Simulation summary

Formula & Space group & Case & Functional & Remark & Highest Γ-point phonon frequency [cm⁻¹] & measured \\
\hline
PbGe₇ & P3m1, trigonal & - & DFT-PBEsol & without LO-TO splitting & 267 & - \\
NaZnAs & P4/nmm, tetragonal & +2.25% biaxial strain in the (001) plane & SevenNet-l3i5 (machine-learned potential) & without LO-TO splitting & 176 & - \\
PdIn & Pm-3m & - & PET-MAD-S 1.6 (machine-learned potential) & without LO-TO splitting & 133 & - \\
epsilon-InSe & - & - & PET-OMAD-S+D3(BJ) (machine-learned potential) & without LO-TO splitting & 229 & highest zone-centre phonon = 226 cm⁻¹ (Raman scattering) \\
LaTiBiO₆ & P312, trigonal & - & SevenNet-l3i5 (machine-learned potential) & without LO-TO splitting & 611 & - \\
MgSi₃ & P6̄m2, hexagonal & - & DFT-PBE & without LO-TO splitting & 324 & - \\
HfVMoSi₆ & P2, monoclinic & - & PET-MAD-S 1.6 (machine-learned potential) & without LO-TO splitting & 423 & - \\
CuSbF4 & R-3m & - & SevenNet-0 (machine-learned potential) & without LO-TO splitting & 373 & - \\
rock salt LaSe & Fm3̄m, cubic & - & DFT-PBEsol & without LO-TO splitting & 188 & - \\
CaPbZr2O6 & Pmm2 & - & MACE-MPA-0 (machine-learned potential) & without LO-TO splitting & 713 & - \\
CoAgAl₂ & P4/mmm, tetragonal & - & DFT-PBEsol & without LO-TO splitting & 354 & - \\
AlNbO₄ & P4̄m2, tetragonal & at 20 GPa & DFT-PBE & without LO-TO splitting & 791 & - \\
YAl₂Si₂ & P3̄m1, trigonal & at 8 GPa & DFT-PBEsol & without LO-TO splitting & 425 & - \\
ordered Hf₀.₅Zr₀.₅C & P4/mmm, tetragonal & - & PET-OMAD-S (machine-learned potential) & without LO-TO splitting & 547 & - \\
CuAlI₄ & - & 2D form, +0.5% biaxial strain in its plane & PBE+D3(BJ) & without LO-TO splitting & 299 & - \\
AgCu2Sb & F-43m & at 2 GPa & DFT (r2SCAN) & without LO-TO splitting & 126 & - \\